Simulation summary

h-magnesium monoxide in P63/mmc, #194, (0001) slab, d_slab = 6.3 Å / PBE / ionization energy: 5.54 eV; vs measured: MgO (Fm-3m): ionisation energy = 6.7 eV (MIES)
beta-trigermanium tetranitride in P63/m, #176, (0001) slab, d_slab = 7.8 Å / PBE / CBM depth below vacuum: 5.22 eV
CdHgZn2P2BrCl in Cm / PBEsol+D3(BJ)+SOC (remark: doubtful: it includes the strain energy of another functional's geometry) / enthalpy of mixing ΔH_mix from the Pmm2 end members CdHgZn2P2Br2 and CdHgZn2P2Cl2: 1.827 meV atom⁻¹
MnP-type platinum monogermanide / PBE / DOS near EF (about ±0.2 eV): 0.257 states/eV per atom
MnSc2Se4 in I41/amd, #141, Cr_{Mn} defect, on 1 of 4 sublattice sites / LDA / total spin moment ms of the cell: 19 Bohr magnetons / highest spin magnetic moment among all atomic sites: 4.303 Bohr magnetons
β-iron monoboride in Pnma, #62 / PBE / DOS near EF (about ±0.2 eV): 0.793 states/eV per atom / spin polarization around the Fermi energy: -70.89 % / highest spin magnetic moment among all atomic sites: 1.245 Bohr magnetons; vs measured: ordered moment = 1.1 μB (for Fe, 4 K, magnetisation)
LaSb2 in Cmce / r2SCAN (remark: doubtful) / DOS near EF (about ±0.4 eV): 0.330 states/eV per atom
GaAgNBr in R3m, #160 / PET-OMat-S (machine-learned potential) / formation energy: -0.19 eV per atom
AlScY2N4 in R3m, #160, (11-20) slab, d_slab = 4.9 Å / PBE / CBM depth below vacuum: 2.90 eV
SnHfSe4 in Pc, #7 / TPSS (remark: doubtful: it includes the strain energy of another functional's geometry) / formation energy: -0.75 eV per atom
NbO in Pm-3m, Bi substituting for Nb, 1 in 12 / r2SCAN / DOS near EF (about ±0.4 eV): 0.352 states/eV per atom
cadmium germanium nitride in R3m, #160, (11-20) slab, d_slab = 10.0 Å / LDA (remark: doubtful: it includes the strain energy of another functional's geometry) / surface energy: 0.85 J/m²
B3Al2As5 in C2, #5, (100) slab, d_slab = 12.4 Å / PBEsol / CBM depth below vacuum: 3.62 eV
Ir2TiWO8 in Immm, #71, V_{O}^0 defect (next to 2 Ir and 1 Ti), periodic cell with 24 atoms / PBEsol / DOS near EF (about ±0.4 eV): 0.385 states/eV per atom
NbTa2C3 in P-3m1, #164 / optB88-vdW (remark: doubtful: it includes the strain energy of another functional's geometry) / formation energy: -0.73 eV per atom
calcium metal, (110)-oriented slab, thickness ~14 Å, Mg replacing the outermost Ca atoms / AM05 / DOS near EF (about ±0.2 eV): 1.069 states/eV per atom
BaClBr in P4/nmm, (100) surface, 7.4 Å film / PBE / CBM depth below vacuum: 2.36 eV
AlTaO4 in I41md, neutral O vacancy (next to 2 Al and 1 Ta), 36-atom cell / PBE (remark: doubtful: the moment doesn't fit the electron count, so bands are partly filled on this k-mesh) / total spin moment ms of the cell: 1.112 Bohr magnetons / highest spin magnetic moment among all atomic sites: 0.387 Bohr magnetons
CdLaCsN2 in Cmc21, #36 / PET-MAD-S 1.6 (machine-learned potential) / shear modulus (VRH average): 25.70 GPa / VRH Young's modulus: 67.17 GPa
BiSn2Sb3Te8 in Pm, #6 / r2SCAN / average distance from Sn to its 6 nearest neighbors: 3.112 angstrom
PdBa2O3 in Immm, #71, (010) slab, d_slab = 6.2 Å / r²SCAN+rVV10 / work function φ: 3.35 eV
YAlO3 in P3m1, #156, (11-20) slab, d_slab = 5.0 Å / PBEsol / mean distance to the closest neighbouring atom: 1.844 angstrom / slab thickness d between the centres of the outermost atoms: 5.205 angstrom / shortest interatomic distance: 1.696 angstrom
GaAl2Se2S, nanosheet / PET-OMat-S (machine-learned potential) / enthalpy of mixing from the two-dimensional end members Ga3Se2S and Al3Se2S of the same structure type: -10.89 meV atom⁻¹
Pd3Lu in Pm-3m, #221, (111) slab, d_slab = 6.9 Å / rev-vdW-DF2 (remark: doubtful: it includes the strain energy of another functional's geometry) / surface energy: 1.75 J/m²
Mg2Zn2SnSiO8 in Imm2 / HSE06 (remark: doubtful: it includes the strain energy of another functional's geometry) / enthalpy of mixing ΔH_mix from the F-43m end members Mg4SnSiO8 and Zn4SnSiO8: -2.968 meV atom⁻¹
PdFeSi4 in R-3m, #166, V_{Fe}^0 defect, 24 atoms per supercell, pure elements as reference / AM05 (remark: doubtful: it includes the strain energy of another functional's geometry) / formation enthalpy: 2.09 eV
Ga2S2Te in I41md, #109, Cd_{Ga} defect, on 1 of 12 sublattice sites / SevenNet-l3i5 (machine-learned potential) / substitutional energy: 0.51 eV
L10 NiZn in P4/mmm, (110) surface, 11.5 Å film / LDA / DOS near EF (about ±0.2 eV): 0.502 states/eV per atom
copper indium oxide in R3m, #160, (11-20) slab, d_slab = 5.2 Å / vdW-DF-cx / work function φ: 4.57 eV
FeTi2Hf in P4/mmm, #123, (110) slab, d_slab = 6.3 Å / PET-OMat-S (machine-learned potential) / surface energy: 1.66 J/m²
Al4GaSb5 in R3m, #160, (11-20) slab, d_slab = 6.5 Å / PBEsol / surface energy: 0.64 J/m²
OsSbSe in P21/c, (010) surface, 9.5 Å film / PBE / work function φ: 4.53 eV